Calculations on C₈H₆N₂O₂ [P1̄] with r2SCAN+rVV10 yield a slope of E_g versus pressure of -113 meV/GPa, a calculated band gap volume deformation potential of 1.52 eV, a calculated derivative of the smallest direct gap with respect to ln V of 1.57 eV and a hydrostatic bulk modulus of 13.4 GPa.

With r2SCAN+rVV10, we obtain for aluminum telluride (Al₂Te₅) [C2/m] a slope of E_g versus pressure of -68.0 meV/GPa, a calculated band gap volume deformation potential of 1.21 eV and a hydrostatic bulk modulus of 17.8 GPa.

With r2SCAN+rVV10, we obtain for cubic antiperovskite K₃OBr a slope of E_g versus pressure of 61.8 meV/GPa, a calculated band gap volume deformation potential of -1.50 eV, a calculated derivative of the smallest direct gap with respect to ln V of -1.50 eV and a hydrostatic bulk modulus of 24.3 GPa.

With r2SCAN+U, we obtain for alpha-FeSO₄ a slope of E_g versus pressure of -32.7 meV/GPa, a calculated band gap volume deformation potential of 2.21 eV, a calculated derivative of the smallest direct gap with respect to ln V of 2.18 eV, a logarithmic derivative of the magnetic moment with respect to volume of 0.02 and a hydrostatic bulk modulus of 67.8 GPa.

Calculations on lithium calcium protactinium sulfide (Li₃Ca₂PaS₆) [C2/m] with DFT (r2SCAN) yield a slope of E_g versus pressure of -10.6 meV/GPa, a calculated band gap volume deformation potential of 0.42 eV, a calculated derivative of the smallest direct gap with respect to ln V of -0.04 eV and a hydrostatic bulk modulus of 39.2 GPa.

With r2SCAN+rVV10, we obtain for ZnF6 [P-1] a slope of E_g versus pressure of -39.9 meV/GPa, a calculated band gap volume deformation potential of 0.78 eV, a calculated derivative of the smallest direct gap with respect to ln V of 0.72 eV and a hydrostatic bulk modulus of 19.7 GPa.

Calculations on barium gallium selenide (BaGa₂Se₄) [I422] with r2SCAN+rVV10 yield a slope of E_g versus pressure of -28.1 meV/GPa, a calculated band gap volume deformation potential of 0.92 eV, a calculated derivative of the smallest direct gap with respect to ln V of 0.05 eV and a hydrostatic bulk modulus of 32.6 GPa.

Calculations on scandium molybdenum oxide (Sc₆MoO₁₂) [R3̄] with DFT (r2SCAN) yield a slope of E_g versus pressure of 2.5 meV/GPa, a calculated band gap volume deformation potential of -0.45 eV and a hydrostatic bulk modulus of 179 GPa.

Calculations on magnesium tin fluoride (MgSnF₆) [Fm3̄m] with DFT (r2SCAN) yield a slope of E_g versus pressure of 75.7 meV/GPa, a calculated band gap volume deformation potential of -6.21 eV, a calculated derivative of the smallest direct gap with respect to ln V of -6.21 eV and a hydrostatic bulk modulus of 82.1 GPa.

Calculations on Cs₂AgSbCl₆ double perovskite [Fm3̄m] with r2SCAN+rVV10 yield a slope of E_g versus pressure of -71.4 meV/GPa, a calculated band gap volume deformation potential of 2.30 eV, a calculated derivative of the smallest direct gap with respect to ln V of 0.56 eV and a hydrostatic bulk modulus of 32.2 GPa.

With r2SCAN+U, we obtain for BaCo(SeO₄)₂ [R3̄] a slope of E_g versus pressure of 1.8 meV/GPa, a calculated band gap volume deformation potential of -0.09 eV, a calculated derivative of the smallest direct gap with respect to ln V of 0.44 eV, a logarithmic derivative of the magnetic moment with respect to volume of -0.01 and a hydrostatic bulk modulus of 51.9 GPa.

Calculations on HfZrFe₂Ir₂Al₂ [P4̄m2] with DFT (r2SCAN) yield a slope of E_g versus pressure of 5.2 meV/GPa, a calculated band gap volume deformation potential of -1.09 eV, a calculated derivative of the smallest direct gap with respect to ln V of -1.07 eV and a hydrostatic bulk modulus of 211 GPa.

Calculations on Ag₂CdSiS₄ [I4̄2m] with DFT (r2SCAN) yield a slope of E_g versus pressure of 47.5 meV/GPa, a calculated band gap volume deformation potential of -3.04 eV, a calculated derivative of the smallest direct gap with respect to ln V of -2.63 eV and a hydrostatic bulk modulus of 64.0 GPa.

Calculations on GeSi15 [P1] with DFT (r2SCAN) yield a slope of E_g versus pressure of -16.9 meV/GPa, a calculated band gap volume deformation potential of 1.61 eV and a hydrostatic bulk modulus of 95.5 GPa.

With r2SCAN+rVV10, we obtain for Co(CH₄N₂S)₂(SCN)₂ [P1̄] a slope of E_g versus pressure of -29.5 meV/GPa, a calculated band gap volume deformation potential of 0.61 eV, a calculated derivative of the smallest direct gap with respect to ln V of 0.54 eV, a logarithmic derivative of the magnetic moment with respect to volume of 0.07 and a hydrostatic bulk modulus of 20.8 GPa.

Calculations on LaFeO4 [I41/amd] with r2SCAN+U yield a slope of E_g versus pressure of -1.2 meV/GPa, a calculated band gap volume deformation potential of 0.12 eV, a calculated derivative of the smallest direct gap with respect to ln V of -0.25 eV, a logarithmic derivative of the magnetic moment with respect to volume of 0.22 and a hydrostatic bulk modulus of 97.9 GPa.

Calculations on strontium lanthanum gallium oxide (Sr₂LaGa₁₁O₂₀) [Cm] with DFT (r2SCAN) yield a slope of E_g versus pressure of 29.8 meV/GPa, a calculated band gap volume deformation potential of -3.38 eV, a calculated derivative of the smallest direct gap with respect to ln V of -3.18 eV and a hydrostatic bulk modulus of 113 GPa.

Calculations on SrMg3(P2O7)2 [P21/c] with DFT (r2SCAN) yield a slope of E_g versus pressure of 47.4 meV/GPa, a calculated band gap volume deformation potential of -4.39 eV, a calculated derivative of the smallest direct gap with respect to ln V of -4.39 eV and a hydrostatic bulk modulus of 92.7 GPa.

Calculations on Ga2Se3 [P6122] with r2SCAN+rVV10 yield a slope of E_g versus pressure of 102 meV/GPa, a calculated band gap volume deformation potential of -3.76 eV, a calculated derivative of the smallest direct gap with respect to ln V of -3.76 eV and a hydrostatic bulk modulus of 36.9 GPa. In the lab, Ga2Se3 (Cc) shows a bulk modulus of 51 GPa (powder, high-pressure X-ray diffraction).

Calculations on Ba3GaAs3 [Pnma] with r2SCAN+rVV10 yield a slope of E_g versus pressure of -23.6 meV/GPa, a calculated band gap volume deformation potential of 0.97 eV, a calculated derivative of the smallest direct gap with respect to ln V of 0.66 eV and a hydrostatic bulk modulus of 41.2 GPa.

With r2SCAN+U, we obtain for iron titanium oxide (Fe₄Ti₂O₉) [Cc] a slope of E_g versus pressure of -11.0 meV/GPa, a calculated band gap volume deformation potential of 2.10 eV, a calculated derivative of the smallest direct gap with respect to ln V of 1.97 eV, a logarithmic derivative of the magnetic moment with respect to volume of 0.11 and a hydrostatic bulk modulus of 191 GPa.

Calculations on skutterudite Sn₃Ir₂Te₃ with r2SCAN+rVV10 yield a slope of E_g versus pressure of 29.8 meV/GPa, a calculated band gap volume deformation potential of -2.91 eV, a calculated derivative of the smallest direct gap with respect to ln V of -2.91 eV and a hydrostatic bulk modulus of 97.6 GPa.

With DFT (r2SCAN), we obtain for aragonite-type EuCO₃ a slope of E_g versus pressure of -61.1 meV/GPa, a calculated band gap volume deformation potential of 3.85 eV, a calculated derivative of the smallest direct gap with respect to ln V of 3.85 eV, a logarithmic derivative of the magnetic moment with respect to volume of 0.00 and a hydrostatic bulk modulus of 63.0 GPa.

With r2SCAN+rVV10, we obtain for C₂₂H₂₈F₂O₉ [C2] a slope of E_g versus pressure of -143 meV/GPa, a calculated band gap volume deformation potential of 1.87 eV, a calculated derivative of the smallest direct gap with respect to ln V of 1.84 eV and a hydrostatic bulk modulus of 13.1 GPa.

With DFT (r2SCAN), we obtain for cadmium zinc sulfide (CdZnS₂) [Pmn2₁] a slope of E_g versus pressure of 43.4 meV/GPa, a calculated band gap volume deformation potential of -2.93 eV, a calculated derivative of the smallest direct gap with respect to ln V of -2.93 eV and a hydrostatic bulk modulus of 67.6 GPa. Measurements on Cd0.5Zn0.5S (alloy) find a pressure slope of the gap of 53 meV/GPa.

Calculations on C₁₃H₁₆Ru [P1̄] with r2SCAN+rVV10 yield a slope of E_g versus pressure of -28.2 meV/GPa, a calculated band gap volume deformation potential of 0.37 eV, a calculated derivative of the smallest direct gap with respect to ln V of 0.16 eV and a hydrostatic bulk modulus of 13.1 GPa.

Calculations on scandium vanadium cobalt antimonide (ScVCo₂Sb₂) [Pmn2₁] with DFT (r2SCAN) yield a slope of E_g versus pressure of 2.3 meV/GPa, a calculated band gap volume deformation potential of -0.32 eV, a calculated derivative of the smallest direct gap with respect to ln V of -0.81 eV and a hydrostatic bulk modulus of 138 GPa.

With DFT (r2SCAN), we obtain for gallium aluminum nitride (Ga₂AlN₃) [Imm2] a slope of E_g versus pressure of 36.2 meV/GPa, a calculated band gap volume deformation potential of -7.29 eV, a calculated derivative of the smallest direct gap with respect to ln V of -7.29 eV and a hydrostatic bulk modulus of 201 GPa.

Calculations on C₁₈H₂₄N₆O₆S₂ [P1̄] with r2SCAN+rVV10 yield a slope of E_g versus pressure of -103 meV/GPa, a calculated band gap volume deformation potential of 1.70 eV, a calculated derivative of the smallest direct gap with respect to ln V of 1.73 eV and a hydrostatic bulk modulus of 16.4 GPa.

With DFT (r2SCAN), we obtain for BaMg2Si2O7 [C2/c] a slope of E_g versus pressure of 106 meV/GPa, a calculated band gap volume deformation potential of -7.14 eV, a calculated derivative of the smallest direct gap with respect to ln V of -5.44 eV and a hydrostatic bulk modulus of 67.1 GPa.

With r2SCAN+rVV10, we obtain for C₂₀H₁₆N₄O₁₆Yb₂ [P1̄] a slope of E_g versus pressure of -2.9 meV/GPa, a calculated band gap volume deformation potential of 0.09 eV, a calculated derivative of the smallest direct gap with respect to ln V of 0.09 eV and a hydrostatic bulk modulus of 29.9 GPa.

Calculations on C12H10CoN2O6 [C2/c] with r2SCAN+rVV10 yield a slope of E_g versus pressure of -28.9 meV/GPa, a calculated band gap volume deformation potential of 0.64 eV, a calculated derivative of the smallest direct gap with respect to ln V of 0.66 eV, a logarithmic derivative of the magnetic moment with respect to volume of -0.02 and a hydrostatic bulk modulus of 22.1 GPa.